Calculated properties

- LaNiRuGe2 (I-4m2): DFT-PBEsol mean atomic volume 18 Å^3/atom
- CuNiYLa (No. 38): PET-OMat-S (machine-learned potential) mean atomic volume 22 Å^3/atom
- BaMg2AgZn (I4mm): r2SCAN+SOC mean atomic volume 26 Å^3/atom
- Mo3BaTe3 (No. 176): DFT-r2SCAN mean atomic volume 27 Å^3/atom
- Rh2NiCr (No. 123): PET-OMat-S (machine-learned potential) mean atomic volume 13 Å^3/atom
- SnSi2GeSe8 (C2): DFT-r2SCAN mean atomic volume 28 Å^3/atom
- Hf2SSe2Te (No. 6): rev-vdW-DF2 mean atomic volume 26 Å^3/atom
- AlTa2MoC3 (No. 8): PET-MAD-S 1.6 (machine-learned potential) mean atomic volume 11 Å^3/atom
- Ga5P2AsSb2 (Imm2): MACE-MPA-0 (machine-learned potential) mean atomic volume 25 Å^3/atom
- Fe3Co2Ga (C2/m): DFT-PBEsol mean atomic volume 11 Å^3/atom
- Sc3CoCu2 (P4/mmm): DFT-PBEsol mean atomic volume 16 Å^3/atom
- AlCu2TeSe2 (No. 36): DFT-PBEsol mean atomic volume 22 Å^3/atom
- Cd3AlPd12 (No. 229): DFT-PBEsol mean atomic volume 15 Å^3/atom
- SnAl2I2Br4 (No. 1): PET-OMAD-S+D3(BJ) (machine-learned potential) mean atomic volume 32 Å^3/atom
- Ag2TeI4 (No. 87): DFT-r2SCAN mean atomic volume 37 Å^3/atom
- V3HfTa4C6 (No. 1): DFT-PBEsol mean atomic volume 12 Å^3/atom
- Ni3Pd3Co (No. 44): PET-OMat-S (machine-learned potential) mean atomic volume 13 Å^3/atom
- Ag2GeSeTe2 (No. 36): DFT-HSE06 mean atomic volume 30 Å^3/atom
- Ag3PdNi4 (No. 69): MACE-MPA-0 (machine-learned potential) mean atomic volume 14 Å^3/atom
- KGeVCl6 (No. 149): r2SCAN+rVV10 mean atomic volume 27 Å^3/atom
- MnK2Cl4Br2 (No. 139): DFT-r2SCAN mean atomic volume 27 Å^3/atom
- Rb2HOBr (P21/m): DFT-PBEsol mean atomic volume 26 Å^3/atom
- CsAgSnCl6 (P312): MACE-MPA-0 (machine-learned potential) mean atomic volume 37 Å^3/atom
- Bi4Sb2Se9 (No. 12): PET-MAD-S 1.6+D3(BJ) (machine-learned potential) mean atomic volume 29 Å^3/atom
- Na (Im-3m): DFT-r2SCAN mean atomic volume 38 Å^3/atom [expt.: volume = 37.71 Å³/atom (5 K, diffraction)]
- Cr3V (No. 63): r2SCAN+rVV10 mean atomic volume 12 Å^3/atom
- scheelite-type RbO4I: DFT-HSE06 mean atomic volume 20 Å^3/atom [expt.: volume = 19.04 Å³/atom (diffraction)]
- As3Se2 (No. 12): r2SCAN+D3(BJ) (remark: doubtful: the cells may differ in a second way, such as a distortion that only some of them made, so their differences needn't come from the stated change) mean atomic volume 22 Å^3/atom
- 2H-TaS2 (No. 194): r2SCAN+D3(BJ) mean atomic volume 20 Å^3/atom [expt.: volume = 19.18 Å³/atom (diffraction)]
- ScAsS4 (No. 82): DFT (LDA) (remark: doubtful: it relaxed to a cell whose proportions differ from the given one's by over 8%) mean atomic volume 22 Å^3/atom
- Cu4Pt6WMo (No. 139): optPBE-vdW mean atomic volume 15 Å^3/atom
- CaCsHCl2 (No. 123): DFT-PBEsol mean atomic volume 27 Å^3/atom